Simulation summary

## orthorhombic AlGaInAs<sub>3</sub>(010) surface [Imm2], 8.2 Å thick film
PBE results
ionization potential (IP): 4.88 eV

## w-boron nitride(11-20) surface, 7.6 Å thick film
HSE06@PBE results
ionization potential (IP): 7.53 eV

## clausthalite (lead selenide), (001) slab, 15.4 Å thick film
WC results
ionization potential (IP): 4.42 eV

## trigonal ordered Cd<sub>0.5</sub>Zn<sub>0.5</sub>Te(11-20) surface [P3m1], 9.0 Å thick film
HSE06@PBE results
ionization potential (IP): 5.87 eV

## orthorhombic antimony trisulfide [Pnma], sheet, 1 ML
LDA results
ionization potential (IP): 5.61 eV

## ordered Al<sub>0.25</sub>Ga<sub>0.75</sub>N, sheet
HSE06 results
ionization potential (IP): 6.01 eV

## monoclinic SrBaF<sub>2</sub>I<sub>2</sub>(010) surface [P2<sub>1</sub>/m], 9.1 Å thick film
HSE06@PBE results
ionization potential (IP): 6.64 eV

## ordered Bi<sub>2</sub>Te<sub>1.5</sub>Se<sub>1.5</sub>, neutral Te vacancy defect (Vac<sub>Te</sub>) (3-fold site) in a sheet, 20-site supercell
HSE06 results
remark: doubtful
ionization potential (IP): 5.32 eV

## tetragonal Cu<sub>2</sub>BaS<sub>2</sub>(100) surface [I4/mmm], 3.9 Å thick film
rev-vdW-DF2 results
ionization potential (IP): 2.37 eV

## 4H-lead iodide, sheet, 3L
r²SCAN+rVV10 results
ionization potential (IP): 6.47 eV

## rhombohedral potassium lutetium tetrafluoride(11-20) surface [R-3m], 5.8 Å thick film
PBEsol results
remark: doubtful
ionization potential (IP): 7.74 eV

## tetragonal ordered Sc<sub>0.5</sub>In<sub>0.5</sub>N(110) surface [P4/mmm], 11.4 Å thick film
PBE results
ionization potential (IP): 3.77 eV

## rhombohedral InBP<sub>2</sub>(11-20) surface [R3m], 7.3 Å thick film
r2SCAN results
ionization potential (IP): 5.17 eV

## rhombohedral AlGaO<sub>3</sub>(10-11) surface [R-3], 4.1 Å thick film
PBE results
ionization potential (IP): 6.14 eV

## α-cristobalite silica(001) surface, 5.2 Å thick film
LDA results
ionization potential (IP): 7.87 eV
lab value: SiO2 (amorphous): ionisation energy = 9.4 eV

## rhombohedral GdRbSe<sub>2</sub>(11-20) surface [R-3m], 8.4 Å thick film
PBEsol results
ionization potential (IP): 4.40 eV

## W<sub>2</sub>MoS<sub>3</sub>Te<sub>3</sub>, sheet
optB86b-vdW results
remark: doubtful
ionization potential (IP): 5.97 eV

## cubic InSr<sub>2</sub>PO<sub>6</sub>(110) surface [Fm-3m], 10.9 Å thick film
HSE06@PBE results
ionization potential (IP): 6.52 eV

## trigonal HfSSe [P3m1], sheet, 5L
LDA results
remark: doubtful
ionization potential (IP): 5.78 eV

## zinc-blende GaAs [F-43m], (110) surface, 12.2 Å film
PBE results
ionization potential (IP): 4.93 eV
lab value: ionisation energy = 5.5 eV (zinc blende, single crystal, (110) face, cleaved in UHV)

## hexagonal cadmium selenide(10-10) surface, 7.5 Å thick film
WC results
ionization potential (IP): 5.75 eV
lab value: CdSe (P63mc): ionisation energy = 6.65 eV

## InBi<sub>2</sub>SbTe<sub>3</sub>Se<sub>3</sub>, sheet
PBE+D3(BJ) results
ionization potential (IP): 5.44 eV

## MgCdSe2 [P3m1], (11-20) surface, 6.5 Å film
PBE results
ionization potential (IP): 5.98 eV

## tungstenite (tungsten disulfide) [P6<sub>3</sub>/mmc], sheet, 3L
rev-vdW-DF2 results
ionization potential (IP): 5.43 eV
lab value: WS2 (R3m): ionisation energy = 5.74 eV (film, 1 layer)

## monoclinic HgCd<sub>2</sub>Mg<sub>2</sub>TeSe<sub>4</sub>(100) surface [C2], 9.7 Å thick film
r2SCAN results
ionization potential (IP): 6.09 eV

## monoclinic VScAs<sub>2</sub>Br<sub>2</sub> [Pm], sheet, 2L
PBE+D3(BJ) results
remark: doubtful
ionization potential (IP): 4.96 eV

## monoclinic AlNO<sub>4</sub>(100) surface [P2<sub>1</sub>], 11.6 Å thick film
PBE0@PBE results
ionization potential (IP): 8.52 eV

## trigonal Al<sub>6</sub>SbAs<sub>5</sub>(10-10) surface [P31m], 6.1 Å thick film
SCAN results
ionization potential (IP): 5.47 eV

## MgPbO2 [P4mm], sheet, 2 layers
LDA results
remark: doubtful
ionization potential (IP): 4.22 eV

## cubic aluminum antimonide(110) surface [F-43m], 17.6 Å thick film
LDA results
ionization potential (IP): 5.00 eV
lab value: ionisation energy = 5.22 eV ((110) face)

## molysite (ferric chloride) [R-3], sheet, 2L
rVV10 results
remark: not the ground state
ionization potential (IP): 7.26 eV

## SiGe [P3m1], (11-20) surface, 4.0 Å film, hydrogen-capped
PBE results
ionization potential (IP): 5.04 eV